DFT results

We ran r2SCAN meta-GGA on HfZr$_{3}$Sb$_{4}$ (No. 146) and found that its volume is 23 Å³/atom.
We ran r2SCAN meta-GGA on La2Be2SiO7 (P-421m) and found that its volume is 12 Å³/atom.
We ran r2SCAN meta-GGA on ZnGeO$_{3}$ (zinc metagermanate) (No. 38) and found that its volume is 14 Å³/atom.
When LaAg$_{2}$Al$_{4}$Si (No. 129) is calculated with r2SCAN meta-GGA, the volume is 19 Å³/atom.
When BaBi2CoO2(PO4)2 (P21/c) is calculated with r2SCAN+U, the volume is 14 Å³/atom.
We ran r2SCAN+U on Ga2UBr6 (P21/c) and found that its volume is 35 Å³/atom.
We ran r2SCAN+U on AgMn$_{2}$PaO$_{6}$ (No. 146) and found that its volume is 12 Å³/atom.
We ran r2SCAN+rVV10 on CuPuCl$_{6}$ (No. 12) and found that its volume is 26 Å³/atom.
We ran r2SCAN meta-GGA on LaPd$_{5}$ (No. 65) and found that its volume is 17 Å³/atom. In experiments on LaPd5 (P6/mmm), the volume is 17.97 Å³/atom (diffraction).
We ran r2SCAN+rVV10 on C20H16Cl6N4O4 (P-1) and found that its volume is 11 Å³/atom.
When LaY$_{2}$Se$_{4}$ (No. 63) is calculated with r2SCAN+rVV10, the volume is 27 Å³/atom.
When Ba$_{2}$In$_{2}$Bi$_{2}$P (No. 12) is calculated with r2SCAN+rVV10, the volume is 33 Å³/atom.
When Ti$_{5}$Ni$_{4}$P$_{4}$ (No. 87) is calculated with r2SCAN meta-GGA, the volume is 13 Å³/atom.
We ran r2SCAN+rVV10 on Sn$_{4}$BiSb$_{5}$ (No. 139) and found that its volume is 29 Å³/atom.
We ran r2SCAN meta-GGA on ScCuAl$_{4}$ (No. 63) and found that its volume is 16 Å³/atom.
We ran r2SCAN meta-GGA on ScTiRu$_{2}$ (No. 123) and found that its volume is 15 Å³/atom.
We ran r2SCAN meta-GGA on CoTi$_{4}$Se$_{8}$ (No. 12) and found that its volume is 20 Å³/atom.
We ran r2SCAN meta-GGA on V$_{4}$Ru$_{5}$Ir (No. 12) and found that its volume is 14 Å³/atom.
We ran r2SCAN meta-GGA on NH$_{4}$LaCl$_{4}$ (No. 88) and found that its volume is 18 Å³/atom.
When TlMo(AsO$_{4}$)$_{2}$ (No. 2) is calculated with r2SCAN+U, the volume is 16 Å³/atom.
When Ni$_{3}$Pd$_{5}$ (No. 65) is calculated with r2SCAN meta-GGA, the volume is 13 Å³/atom.
When AcAg4Cd2 (I4/mmm) is calculated with r2SCAN meta-GGA, the volume is 22 Å³/atom.
When CuInTi4Se8 (R3m) is calculated with r2SCAN meta-GGA, the volume is 22 Å³/atom.
We ran r2SCAN+U on AgCuCr$_{2}$O$_{4}$ (No. 187) and found that its volume is 11 Å³/atom.
When Fr$_{2}$TlCuF$_{6}$ (No. 225) is calculated with r2SCAN meta-GGA, the volume is 19 Å³/atom.
When Mg$_{5}$RhCu (No. 63) is calculated with r2SCAN meta-GGA, the volume is 19 Å³/atom.
We ran r2SCAN+U+rVV10 on BiCu3O2(SeO3)2Cl (Pmmn) and found that its volume is 15 Å³/atom. When it is measured, the volume is 14.73 Å³/atom (diffraction).
We ran r2SCAN meta-GGA on Mg$_{2}$Au$_{4}$Ga (No. 12) and found that its volume is 19 Å³/atom.
We ran r2SCAN+rVV10 on Cs$_{2}$TiTe$_{2}$S (No. 12) and found that its volume is 42 Å³/atom.
When InAl$_{3}$Sb$_{4}$ (No. 215) is calculated with r2SCAN+rVV10, the volume is 30 Å³/atom.
We ran r2SCAN+rVV10 on K$_{3}$Pb$_{2}$NpS$_{6}$ (No. 12) and found that its volume is 27 Å³/atom.
We ran r2SCAN meta-GGA on SrCaGe (No. 189) and found that its volume is 31 Å³/atom. In experiments on SrCaGe (Pnma), the volume is 30.77 Å³/atom (diffraction).